Computed values

According to BEEF-vdW, In2TeSe (space group P3m1) has a volume per atom of 36.4 Å³ per atom.
At the rVV10 level, rhombohedral arsenic (+3% strain applied along the [11-20] axis) shows a theoretical bandgap of 0.00 eV. As measured, unstrained As (amorphous) has a band gap of 1.18 eV (300 K).
At the r²SCAN+rVV10 level, F7KMn2 (space group Cmmm, no. 65) shows a N(E) within ~0.2 eV of EF of 0.072 states/eV per atom, a spin polarization near EF of 100 % and a largest local spin magnetic moment μ_spin of 3.445 μB.
At the r²SCAN level, C3HfNb2W (space group R3m, no. 160) (at 3 gigapascals) shows a volume per atom of 12.3 Å³ per atom.
At the r²SCAN level, Ir6MoNb (space group P-6m2, no. 187) (+1.6% strain applied along the [1-100] axis) shows an a-axis length of 5.595 Å, a cell parameter along the c axis of 4.408 Å, a ρ of 18.84 g/cm^3, an average nearest-neighbour interatomic distance of 2.717 Å, a smallest first-neighbour distance of iridium of 2.703 Å and a longest Ir–X distance (X = first-shell neighbor) of 2.857 Å.
According to HSE, AgNiSn2 (space group P21/m, no. 11) has a volume per atom of 19.2 Å³ per atom.
According to r²SCAN, PtV (space group Pm-3m, no. 221) (in the unit cell of TiPt) has an average nearest-neighbour interatomic distance of 2.740 Å and an average of the 8 shortest interatomic distances from the V site of 2.740 Å.
At the PET-OMAD-S (machine-learned potential) level, γ-trilithium phosphate (remark: without LO-TO splitting) shows an ω_max(Γ) of 1113 cm-1. In experiments on it, the highest zone-centre phonon is 1153 cm⁻¹ (powder, infrared absorption).
At the r²SCAN level, F2H2OV2 (space group C2/c, no. 15) ([010], [001] shear strain component = +1.2%) shows a largest local spin magnetic moment μ_spin of 1.562 μB, a strain energy Es of 0.334 meV atom⁻¹ and a shearing stress of 0.816 GPa.
According to GGA-PBEsol, Rb2BaZn2S4 (space group C2/m) has a min. optical phonon freq. at Γ (imag. as negative) of 45.91 cm-1.
At the r²SCAN level, CoO2Se2Sr2Zn (space group P3m1, no. 156) shows an orientationally averaged effective hole mass (harmonic average) of 0.512 m₀ and a largest local spin magnetic moment μ_spin of 2.475 μB.
According to r²SCAN, Na4Al4As3P (space group P1) has a formation energy from the elements of -0.57 eV/atom.
At the GGA-PBEsol level, CdMgS2Se2Zn2 (space group Cm, no. 8) shows a volume per atom of 23.0 Å³ per atom.
According to DFT-LDA, HfRh5Y4 (space group P4/mmm, no. 123) has a N(E) within ~0.2 eV of EF of 0.500 states/eV per atom.
At the r²SCAN level, MgMoO6Pb2 (space group C2/m, no. 12) shows a median of the optical transition energies of 5.339 eV.
At the r²SCAN+SOC level, LaNi5 (space group P6/mmm) (on the lattice of PuNi5) shows a N(E) within ~0.2 eV of EF of 0.656 states/eV per atom, a largest local spin magnetic moment μ_spin of 0.403 μB and a maximum absolute local orbital moment of 0.026 μB.
At the GGA-PBEsol level, Au6CdPb (space group Pmm2, no. 25) shows a ρ of 16.79 g/cm^3, an average nearest-neighbour interatomic distance of 2.888 Å, a b-axis lattice constant of 5.991 Å, a cell parameter along the c axis of 5.202 Å and an average of the 12 shortest interatomic distances from the Pb site of 3.017 Å.
According to PBEsol+DMFT, AlFeGa (space group I4mm, no. 107) (at 6 gigapascals) has a max. long-lived d moment (PM state) of 0.160 μB, a largest instantaneous d-electron local moment of 1.623 μB and a mass enhancement factor of 1.408.
At the r²SCAN level, AuF6GaNa2 (space group C2/m, no. 12) (under biaxial strain of -1% in the (100) plane) shows a strain energy Es of 0.898 meV atom⁻¹ and an average in-plane stress (tensile positive) of -0.649 GPa.
At the GGA-PBEsol level, FeGa3La4O12 (space group P-1, no. 2) shows a volume per atom of 11.8 Å³ per atom.
At the r²SCAN level, C2CoPu (space group Amm2, no. 38) (under biaxial strain of +2.25% in the (001) plane) shows a volume per atom of 12.8 Å³ per atom.
At the GGA-PBEsol level, Al3Au2GaMn2Rh4Ti4 (space group Fmm2, no. 42) shows a volume per atom of 14.0 Å³ per atom.
At the GW (G₀W₀@r²SCAN) level, Al4AsPSb2 (space group Cm, no. 8) (+1.5% strain applied along the [001] axis) shows a theoretical bandgap of 1.59 eV.
According to MACE-MPA-0 (machine-learned potential), CoCu4Nb (space group F-43m, no. 216) (remark: without LO-TO splitting) has an ω_max(Γ) of 343 cm-1.